vdW-DF gives GaSb2O4Br (P4/mmm, No. 123) a volume of 16.6 Å³ per atom.
r²SCAN predicts that ordered Sc0.75Al0.25N (I4/mmm, No. 139) has a volume of 10.8 Å³ per atom.
SevenNet-0 (machine-learned potential) gives ordered Cd0.75Zn0.25Se (I-42m, No. 121) a volume of 28.3 Å³ per atom.
r²SCAN gives ordered SrZn2In0.5Ga0.5Ge (Amm2, No. 38) a volume of 21.0 Å³ per atom.
r²SCAN+D4 gives Ba3Mg2Zn (P4/mmm) a volume of 38.7 Å³ per atom.
r²SCAN gives V3C2N (Immm, No. 71) ((001) biaxial strain, ε = +1%) a volume of 8.9 Å³ per atom.
HSEsol+SOC gives ZrNbSiC (P6_3mc, No. 186) a volume of 14.5 Å³ per atom.
PET-OMat-S (machine-learned potential) predicts that CdHgTe2 (Pmn21) (at 1 GPa) has a volume of 35.7 Å³ per atom.
PET-OMat-S (machine-learned potential) gives Y2SiC2N6 (C2/m, No. 12) a volume of 13.6 Å³ per atom.
TM predicts that HfFeIrGa (F-43m, No. 216) has a volume of 14.4 Å³ per atom.
MS0 gives La3Hg2 (I4/mmm, No. 139) a volume of 29.9 Å³ per atom.
r²SCAN predicts that ordered Mg0.4Hg0.2Zn0.4O (R3m, No. 160) (under 12 GPa) has a volume of 11.8 Å³ per atom.
r²SCAN predicts that LiCa4B3N6 (Im-3m, No. 229) has a volume of 12.8 Å³ per atom. When LiCa4B3N6 (Im-3m) is measured, the volume is 12.86 Å³/atom (diffraction).
LDA gives ZnHg4Se4Te (I-4m2) a volume of 27.8 Å³ per atom.
r²SCAN+rVV10 predicts that Pb2S3 (C2/m, No. 12) has a volume of 26.9 Å³ per atom.
LDA predicts that Sr3AsIBr2 (P4/mmm, No. 123) has a volume of 34.2 Å³ per atom.